Simulation summary

hybrid DFT (HSE06) gives Al1 Be2 N4 P1 in I-42m a computed least direct gap of 4.97 eV, a density of 3.30 g/cm³ and an energy above competing phases of -5 meV/atom.
r²SCAN+U gives CuZnTiO4 in Imma a computed least direct gap of 2.10 eV.
hybrid DFT (HSE06) predicts that MoO2 in P63/mmc has a computed least direct gap of 2.25 eV and a computed band gap with spin-orbit coupling of 1.18 eV.
DFT (r2SCAN) gives Cu2 Pb2 S2 Se3 Sn2 in C2/m a computed least direct gap of 0.45 eV.
hybrid DFT (HSE06) predicts that Ga2 Hf1 N4 Zn1 in I-42m has a computed least direct gap of 3.89 eV, a density of 7.34 g/cm³ and an energy above competing phases of 103 meV/atom.
hybrid DFT (HSE06) predicts that O5 Se1 W1 in P2_1/c has a computed least direct gap of 3.57 eV.
hybrid DFT (HSE06) gives Hg1 Li2 Se4 Si1 in P-42m a computed least direct gap of 2.17 eV.
hybrid DFT (HSE06) gives Cu1 O2 Pt1 in Pmna a computed least direct gap of 2.87 eV and a computed band gap with spin-orbit coupling of 2.41 eV.
hybrid DFT (HSE06) predicts that Li2BeSiO4 in C2221 has a computed least direct gap of 7.69 eV.
hybrid DFT (HSE06) gives B1 Be1 Ga1 O4 in I-4 a computed least direct gap of 6.74 eV, a density of 4.17 g/cm³ and an energy above competing phases of 15 meV/atom.
hybrid DFT (HSE06) gives Ag2 Ba1 Ge1 S4 in I-42m a computed least direct gap of 2.17 eV.
hybrid DFT (HSE06) gives Ga1 Ge2 Li1 N4 in I-4 a computed least direct gap of 3.84 eV and a density of 5.30 g/cm³.
hybrid DFT (HSE06) gives nitrosyl hexafluorophosphate in Pc a computed least direct gap of 4.84 eV.
hybrid DFT (HSE06) predicts that C2 Cs2 Pd1 in P-3m1 has a computed least direct gap of 2.61 eV and a computed band gap with spin-orbit coupling of 2.49 eV.
As measured, Al2O3 (α, R-3c) has a band gap of 8.8 eV (300 K). hybrid DFT (HSE06) predicts that aluminum(III) oxide in C2/m has a computed least direct gap of 5.81 eV.
r²SCANh predicts that PbCu2SiSe4 in P3121 has a computed least direct gap of 2.14 eV, a computed band gap with spin-orbit coupling of 1.11 eV, a density of 6.00 g/cm³ and an energy above competing phases of 20 meV/atom.
HSEsol predicts that Mg2 S3 Zn1 in Cmc2_1 has a computed least direct gap of 4.11 eV, a density of 2.73 g/cm³ and an energy above competing phases of 43 meV/atom.
hybrid DFT (HSE06) gives Be2 O8 Si3 in C2 a computed least direct gap of 7.65 eV.
DFT (r2SCAN) gives O4 Sn1 Zr1 in Pmmm a computed least direct gap of 2.62 eV.
hybrid DFT (HSE06) gives As4 Ga2 Ge1 Zn1 in I-4 a computed least direct gap of 0.95 eV.
hybrid DFT (HSE06) gives CsVF3 in Pm-3m a computed least direct gap of 5.01 eV, a density of 5.07 g/cm³ and an energy above competing phases of 19 meV/atom.
hybrid DFT (HSE06) predicts that As3 O6 Sb1 in P4_332 has a computed least direct gap of 5.04 eV, a computed band gap with spin-orbit coupling of 5.01 eV, a density of 3.82 g/cm³ and an energy above competing phases of 4 meV/atom.
hybrid DFT (HSE06) gives Al1 Ga1 Sb2 in R3m a computed least direct gap of 1.05 eV and a computed band gap with spin-orbit coupling of 0.82 eV.
Experimentally, YN (Fm-3m) has a smallest direct gap of 1.45 eV (powder, optical absorption edge), a band gap of 1.5 eV and a density of 5.9 g/cm³ (cubic, theoretical (fully dense) density). hybrid DFT (HSE06) gives rock-salt yttrium(III) nitride a computed least direct gap of 1.54 eV, a computed band gap with spin-orbit coupling of 1.06 eV, a density of 5.87 g/cm³ and an energy above competing phases of -306 meV/atom.
hybrid DFT (HSE06) predicts that Ca3LaHfTa3O14 in R-3m has a computed least direct gap of 4.33 eV, a density of 6.86 g/cm³ and an energy above competing phases of -6 meV/atom.
When O4 Sb1 Ta1 (phase not stated) is measured, the band gap is 3.7 eV (powder). When O4 Sb1 Ta1 (Pna21) is measured, the band gap is 3.7 eV (powder, diffuse reflectance). hybrid DFT (HSE06) gives O4 Sb1 Ta1 in C2/c a computed least direct gap of 3.76 eV and a computed band gap with spin-orbit coupling of 3.64 eV.
hybrid DFT (HSE06) gives PdPtF6 in R-3 a computed least direct gap of 3.53 eV.
hybrid DFT (HSE06) gives cesium trichlorogermanate in P2_1/c a computed least direct gap of 4.19 eV.
DFT (r2SCAN) predicts that O8 Pt3 Zn2 in R3m has a computed least direct gap of 1.82 eV.
hybrid DFT (HSE06) gives Bi2 Mg1 O9 Pb1 Ti2 in P3c1 a computed least direct gap of 3.76 eV, a computed band gap with spin-orbit coupling of 3.51 eV and a density of 7.76 g/cm³.
hybrid DFT (HSE06) gives Bi2 S4 Sn1 in Pnma a computed least direct gap of 1.35 eV, a density of 5.96 g/cm³ and an energy above competing phases of 23 meV/atom.
hybrid DFT (HSE06) predicts that Pd3 Rb2 Te4 in Fmmm has a computed least direct gap of 1.35 eV, a computed band gap with spin-orbit coupling of 1.00 eV, a density of 5.63 g/cm³ and an energy above competing phases of -50 meV/atom.